With DFT (PBEsol), we obtain for PdGe (P2₁3) a density of 9.655 g/cm³, an average nearest-neighbor distance of 2.628 Å, a length of lattice vector a of 4.976 Å and a mean bond length between the Pd site and its 13 nearest neighbours of 2.853 Å. With vdW-DF3-opt1, we obtain for PtGe (P3m1) (lattice fixed to that of SnGe) a mean density of states in a window of roughly ±0.2 eV centred on EF of 0.896 states/eV per atom. Calculations on ScGeSe₃ (Cmc2₁) with OFR2 yield a mean density of states in a window of roughly ±0.2 eV centred on EF of 0.258 states/eV per atom. With optB86b-vdW, we obtain for Ta6VCr2Co3 (Immm) (remark: doubtful: it includes the strain energy of another functional's geometry) a formation energy per atom of -0.10 eV/atom. With GFN1-xTB (tight binding), we obtain for In2AlP2As (I-4m2) (-0.8% biaxial strain in the (001) plane) an average volume per atom of 24.6 Å³ per atom. Calculations on B20 MnSi with r2SCAN meta-GGA yield a length of lattice vector a of 4.556 Å, a density of 5.830 g/cm³ and an average nearest-neighbor distance of 2.319 Å. As measured, it has a = 4.548 Å (B20 (FeSi type)) and a density of 5.9 g/cm³ (given as specific gravity). With r²SCAN+rVV10, we obtain for LiSr₂AgO₄ (P4/mmm) ([001] axis strained uniaxially by -1.5%) an average volume per atom of 13.5 Å³ per atom. With DFT (PBEsol), we obtain for TaAlB₄ (P6/mmm) a density of 7.923 g/cm³, an average nearest-neighbor distance of 1.959 Å, a length of lattice vector a of 2.991 Å, a cell length c of 6.796 Å and a mean bond length between the Ta site and its 12 nearest neighbours of 2.462 Å. Calculations on ordered Pt₄Sn₀.₅Ge₀.₅ (C2/m) with MACE-MPA-0 (machine-learned potential) yield an average volume per atom of 17.4 Å³ per atom. With optB88-vdW, we obtain for Hg2GeTe4 (I-4) an average volume per atom of 34.6 Å³ per atom. With AK13, we obtain for KLiO (I4/mmm) (remark: doubtful) a direction-averaged hole mass mh (harmonic mean) of 5.111 m_0. Calculations on alpha-O (C2/m) (4.5 GPa) with PBEsol+D3(BJ) yield a lowest zone-centre optic mode frequency (negative when imaginary) of 190.7 cm-1. With r2SCAN meta-GGA, we obtain for CaAl₂O₄ (Cmcm) a static k value of 29.7. With r²SCAN+D3(BJ), we obtain for ordered PtS₀.₇₅Se₁.₂₅ (P3m1) an average volume per atom of 20.0 Å³ per atom. Calculations on Cu₂SnSb (R3m) with DFT (PBEsol) yield a lowest zone-centre optic mode frequency (negative when imaginary) of 90.73 cm-1, a basal-plane resistivity due to electron-phonon scattering at 300 K of 15.90 μΩ·cm, a phonon-limited resistivity along the c axis at 300 K of 14.27 μΩ·cm, a dimensionless electron–phonon coupling λel-ph of 0.755 and an electronic MFP λe (T = 300 K) of 6.367 nm. With r²SCAN+SOC, we obtain for Ti₂GaGe₃ (Amm2) ((001) in-plane biaxial strain of +1.6%) a mean density of states in a window of roughly ±0.2 eV centred on EF of 0.321 states/eV per atom, a strain energy of 7.306 meV atom⁻¹ and a mean biaxial stress (tension positive) of 4.433 GPa. With HSE06 hybrid DFT, we obtain for SrCuP (P-6m2) a calculated electronic band gap of 0.00 eV. With DFT (PBEsol), we obtain for Li₂InScSe₃S (P1) (remark: without LO-TO splitting) an ω_max(Γ) of 348 cm-1. With PBEsol+D3(BJ), we obtain for SrAl₂S₄ (I422) ((110) in-plane biaxial strain of +0.8%) a lowest zone-centre optic mode frequency (negative when imaginary) of 55.02 cm-1. Calculations on CaAlAsO (P6₃mc) with TPSSh yield an average volume per atom of 18.7 Å³ per atom. Calculations on In₂S₃ (R-3c) ([0001]–[1-100] shear strain: +3%) with PET-OMAD-S (machine-learned potential) (remark: without LO-TO splitting) yield an ω_max(Γ) of 341 cm-1. Experimentally, unstrained In2S3 (beta, I41/amd) has a highest zone-centre phonon of 368 cm⁻¹ (300 K, Raman). Calculations on ordered Na₀.₂₅Li₀.₇₅Br (Pm-3m) with DFT (PBEsol) yield a shear sound speed (polycrystalline) of 2.181 km/s and a Debye temperature from elastic constants of 258.7 K. Calculations on KAgF₂ (P6₃/mmc) ((11-20) in-plane biaxial strain of -1.5%) with HSE06 hybrid DFT yield a calculated Eg (direct) of 4.039 eV. Calculations on B₂Se₂ClF (Amm2) with rVV10 yield a direction-averaged hole mass mh (harmonic mean) of 0.776 m_0, a maximum zone-centre vibrational frequency of the computational cell of 1270 cm-1 and a mixing enthalpy with respect to Amm2 BSeF and Amm2 BSeCl of 1.529 meV atom⁻¹. With AM05, we obtain for VMnRu₂ (P4/mmm) a calculated electronic band gap of 0.00 eV. Calculations on LaLu₃S₈ (P1) with rev-vdW-DF2 yield a calculated electronic band gap of 1.77 eV. With r2SCAN meta-GGA, we obtain for BaSrMg4Au2Ag2 (Amm2) an average volume per atom of 25.1 Å³ per atom. With HSE03, we obtain for Ir₂CdAl (P4/mmm) a lowest zone-centre optic mode frequency (negative when imaginary) of 101.5 cm-1. With DFT (PBEsol), we obtain for Ba₂AgAuO₄ (C2/m) an average volume per atom of 17.4 Å³ per atom. With PET-MAD-S 1.6 (machine-learned potential), we obtain for AlBN2 (P-4m2) a formation energy per atom of -1.15 eV/atom. Calculations on Pd₅In (P-6m2) (lattice fixed to that of Ag₅In) with r2SCAN meta-GGA yield an out-of-plane (c-axis) ρλ product of 17.68 10⁻¹⁶ Ω m². Calculations on SrPtPdZn (R3m) with HISS+SOC yield a calculated electronic band gap of 0.00 eV.